DFT results

According to PBE0, PbCdSSe [R3m, #160] has a calculated min. direct gap of 2.421 eV.
At the PW91 level, MnZn4 [Im-3m, #229] (remark: not the ground state; doubtful) shows a N(E) within ~0.4 eV of E_F of 0.753 states/eV per atom.
According to rSCAN, VNbO4 [P-421m, #113] (spins alternating (100) planes) has a maximum local spin moment of 1.563 μB.
According to rev-vdW-DF2, Sc2Ge2Te5 [P-3m1] (+1% uniaxial strain along [11-20], other dimensions held) has an average nearest-neighbor distance of 2.919 Å, a minimum distance from Te to its nearest neighbors of 2.844 Å and a distance from tellurium to the furthest atom in its first coordination sphere of 3.078 Å.
At the rev-vdW-DF2 level, Tl [Im-3m, #229] shows a N(E) within ~0.2 eV of E_F of 0.492 states/eV per atom, a shear modulus (VRH average) of 7.07 GPa, a VRH Young's modulus of 19.69 GPa, a single-crystal elastic constant C11 of 34.81 GPa, a single-crystal elastic constant C12 of 28.31 GPa and a single-crystal elastic constant C44 of 11.82 GPa. In experiments on it, the C11 is 43 GPa (at 523 K, by inelastic neutron scattering), the C12 is 39 GPa (at 523 K, by inelastic neutron scattering) and the C44 is 12 GPa (at 523 K, by inelastic neutron scattering). In experiments on Tl (P63/mmc), the Young's modulus is 7.89 GPa. In experiments on Tl (hexagonal, P63/mmc), the shear modulus is 2.8 GPa.
At the r2SCAN meta-GGA level, Ni3Si [Pm-3m, #221] shows a cell volume per atom of 10.4 Å3/atom.
At the DFT (PBE) level, SrSnZr2O6 [Pmm2, #25] shows a unit-cell parameter a of 4.107 Å, a unit-cell parameter b of 8.296 Å, a lattice constant c of 4.337 Å, a D_calc of 5.447 g cm⁻³ and an average nearest-neighbor distance of 2.132 Å.
At the r2SCAN meta-GGA level, Ti8C5 [R-3m, #166] (+3% biaxial strain in the (0001) plane) shows a cell volume per atom of 12.9 Å3/atom.
At the DFT-LDA level, ordered SrBr1.5I0.5 [P-6m2, #187] (+0.75% biaxial strain in the (10-10) plane) shows a calculated bandgap of 2.85 eV.
At the PET-OMat-S (machine-learned potential) level, FeIrNi2 [P-3m1, #164] (remark: without LO-TO splitting) shows a highest phonon wavenumber at q = 0 (without LO–TO splitting) of 280 1/cm.
At the DFT (PBEsol) level, MgAlCH [P4/mmm] (remark: without LO-TO splitting) shows a highest phonon wavenumber at q = 0 (without LO–TO splitting) of 899 1/cm.
At the MACE-MPA-0 (machine-learned potential) level, WSiGe [P3212] (-0.75% uniaxial strain along [0001]) shows a lowest ω_opt(Γ) (< 0 if imaginary) of 105.0 1/cm.
At the DFT (PBEsol) level, NiW [P4/mmm, #123] shows a D_calc of 15.55 g cm⁻³, an average nearest-neighbor distance of 2.632 Å, a unit-cell parameter a of 2.643 Å, a lattice constant c of 3.707 Å and a ⟨d_NN⟩ (W site, 12-fold coordination) of 2.636 Å.
At the r2SCAN meta-GGA level, a two-dimensional crystal of ZrTe2I2 shows an electron affinity χ of 4.30 eV.
At the DFT-LDA level, β-NaFeO2-type ZnGeN2 (+1.5% uniaxial strain along [010]) shows a calculated bandgap of 1.74 eV. Measurements on ZnGeN2 (Pna21) find a band gap of 3.4 eV (vapor-liquid-solid grown, photoluminescence).
At the PET-OMat-S (machine-learned potential) level, La2FeAlO6 [P4/mmm] shows a bulk modulus of 128 GPa.
At the DFT-LDA level, Au3Ge [Fm-3m, #225] (at 5 GPa) shows a calculated bandgap of 0.00 eV.
At the DFT (PBE) level, cubic ZnSe (remark: without LO-TO splitting) shows a highest phonon wavenumber at q = 0 (without LO–TO splitting) of 195 1/cm. When ZnSe (F-43m) is measured, the highest zone-centre phonon is 207 cm⁻¹ (zincblende, Raman scattering).
At the LAK level, La3TiAl2O9 [Cmmm] shows a N(E) within ~0.4 eV of E_F of 0.167 states/eV per atom, a degree of spin polarisation around E_F of 64.77 % and a maximum local spin moment of 0.717 μB.
According to DFT (PBE), IrCu5 [R-3m, #166] has a calculated bandgap of 0.00 eV.
At the r2SCAN+rVV10 level, diamond cubic Si [Fd-3m] shows a cell volume per atom of 20.0 Å3/atom. In the lab, Si (Fd-3m) shows a volume of 20.02 Å³/atom (diffraction).
At the AM05 level, ordered Ta0.5Nb0.5MoP2 [P3m1, #156] shows an E_form of -0.90 eV/atom.
At the vdW-DF-cx level, GeBi4Te7 [P-3m1, #164] (+3% biaxial strain in the (0001) plane) shows a calculated bandgap of 0.28 eV. In the lab, unstrained GeBi4Te7 (P-3m1) shows a band gap of 0.21 eV (powder, temperature dependence of resistivity in the intrinsic region).
According to DFT-LDA, L12 Ni3Ga has a lowest ω_opt(Γ) (< 0 if imaginary) of 185.1 1/cm.